Calculated properties

AM05 gives Ba3Er2P4S16 in Pbcn a cell volume per atom of 24.7 Å3/atom. Experimentally, Ba3Er2P4S16 (Pbcn) has a volume of 24.56 Å³/atom (293 K, diffraction).
revPBE gives cubic CdSe in F4̄3m a lattice constant a of 6.260 Å. In experiments on it, a = 6.05 Å (β (cubic)).